r2SCAN run on V2Al [Cmcm] finished: bulk modulus B = 166 GPa
r2SCAN run on Ag3Zn2F7 [I4/mmm, tetragonal] finished: a = 3.994 Å, unit cell dimension c = 19.96 Å, ρ_calc = 6.128 g/cm^3, mean NN distance = 2.108 Å, min. Ag–1NN distance = 2.270 Å, distance from silver to the furthest atom in its first coordination sphere = 2.824 Å
PET-MAD-S 1.6 (machine-learned potential) run on V12SnAs3 [Fm-3] (remark: without LO-TO splitting) finished: ω_max(Γ) = 289 cm^-1
PBEsol run on HgCdTe2 [P6_3mc, hexagonal] finished: ρ_calc = 6.848 g/cm^3, mean NN distance = 2.815 Å, a = 4.601 Å, unit cell dimension c = 15.03 Å, mean distance between the cadmium site and the 4 closest atoms = 2.813 Å
PBEsol run on Cd3Be5Se4Te4 [R3m, rhombohedral] finished: volume per atom = 23.6 A^3/atom
EAM (force field) run on TiAu4 [I4/m], +2% biaxial strain in the (001) plane finished: volume per atom = 17.5 A^3/atom
r2SCAN run on LaCuNb2O7Cl [P4/mmm, tetragonal] finished: a = 3.863 Å, unit cell dimension c = 11.77 Å, ρ_calc = 5.064 g/cm^3, mean NN distance = 2.045 Å; vs experiment: a = 3.884, c = 11.736 Å (powder, neutron diffraction)
PBEsol run on HfMnCoRh [F-43m, cubic] finished: elastic modulus C12 = 163.3 GPa, elastic modulus C44 = 90.88 GPa, maximum site-projected spin moment = 3.517 μB, Hill-averaged Poisson ratio = 0.353, aggregate compressional wave velocity V_P = 4.797 km/s, aggregate shear-wave velocity V_S = 2.285 km/s